The (001) surface of Ca₂Ni intermetallic in Cmcm (slab thickness = 4.0 Å) was studied in DFT (LDA) (remark: doubtful: it includes the strain energy of another functional's geometry), where its γ_surf equals 0.8 J m-2. When SrZnO2 (Pnma) is measured, the band gap is 3.95 eV (nanostructure, optical absorption edge). The (101̄0) surface of strontium zinc oxide in P3₁21 (slab thickness = 11.4 Å) was studied in HISS, where its calculated lowest direct bandgap equals 4.215 eV. Within DFT (r2SCAN), Co₂Ni₅Pt₃Cu₆ intermetallic in P1 (remark: doubtful) is found to have a mixing enthalpy with respect to Cm CoNi₄Cu₃ and Cm CoPt₄Cu₃ of -23.02 meV atom⁻¹. Within AM05, Ag substituting for Mg in SrCa2MgAu4 in R-3m (1 in 4) is found to have a near-Fermi-level density of states (DOS, window half-width ≈ 0.4 eV) of 0.481 states/eV per atom. The point defect V_O⁰ (next to 2 Ti and 1 W) in HfWTi₂O₈ (hafnium tungsten titanium oxide) in Cmmm (24 atoms per supercell, pure elements as reference) was studied in DFT (PBEsol), where its formation enthalpy equals 5.6 eV. Within DFT (PBEsol), a neutral Rb vacancy in Cs2RbGaF6 in Fm-3m (40-atom cell, from the pure elements) is found to have a formation enthalpy of 6.0 eV. The (10-10) surface of CuS2 in R-3m (8.4 Å film) was studied in HISS (remark: doubtful: it includes the strain energy of another functional's geometry), where its γ_surf equals 0.3 J m-2. Ta₄NbFe intermetallic in C2/m was studied in r²SCAN+rVV10, where its near-Fermi-level density of states (DOS, window half-width ≈ 0.4 eV) equals 0.886 states/eV per atom, its spin polarization near EF equals -3.97 % and its maximum spin magnetic moment on a single atom equals 1.629 Bohr magnetons. The point defect Zr_Ti (next to 4 Co, 4 Mo and 6 Ti) in Ti₄MoCo₃ intermetallic in P4/mmm (sublattice concentration 1/16) was studied in r²SCAN+rVV10, where its energy of substitution equals 0.6 eV. Within DFT (PBEsol), the (100) surface of VCoPtPd in I-4m2 (5.6 Å film) (remark: doubtful) is found to have a near-Fermi-level density of states (DOS, window half-width ≈ 0.2 eV) of 1.367 states/eV per atom, a spin polarization near EF of 54.95 % and a maximum spin magnetic moment on a single atom of 1.705 Bohr magnetons. Within HSE06+D3(BJ), Hf2ZrSn2Se10 in P-3m1 is found to have a calculated widest DOS gap near the Fermi level EF of 0.855 eV and a calculated electronic gap between occupied and empty levels of 0.855 eV. The point defect Br_S (6-fold site) in Nb₃S₄ (niobium sulfide) in P6₃/m (sublattice concentration 1/16) was studied in DFT (r2SCAN), where its length of lattice vector a equals 9.743 angstrom, its lattice parameter c equals 3.401 angstrom, its avg. dopant–NN distance (6 neighbors) equals 2.770 angstrom and its change in average atomic volume equals 2.523 %. Within optB88-vdW, a nanosheet of ScGeBiTe₄ in R3m (number of layers: 1) (remark: doubtful: it includes the strain energy of another functional's geometry) is found to have an enthalpy of formation of -0.5 eV/atom. Within DFT (r2SCAN), Te substituting for P (site 4 of 4) in In7AlP8 in Fmm2 (6.25% Te) is found to have a length of lattice vector a of 8.361 angstrom, a b-axis lattice constant of 16.72 angstrom, a lattice parameter c of 11.80 angstrom, an avg. dopant–NN distance (4 neighbors) of 2.834 angstrom and a change in average atomic volume of 3.038 %. Within DFT (r2SCAN), the point defect Ba_Ca⁰ in BaCaZnIn intermetallic in F4̄3m (32 atoms per supercell, pure elements as reference) is found to have a formation enthalpy of 0.2 eV. Within DFT (r2SCAN), the point defect V_Ge⁰ in La₂Mn₂CGe₂ in C2/m (simulation box of 28 atoms) is found to have a near-Fermi-level density of states (DOS, window half-width ≈ 0.4 eV) of 0.683 states/eV per atom, a spin polarization near EF of -7.81 %, a total magnetic moment per cell of 26.92 Bohr magnetons and a maximum spin magnetic moment on a single atom of 3.301 Bohr magnetons.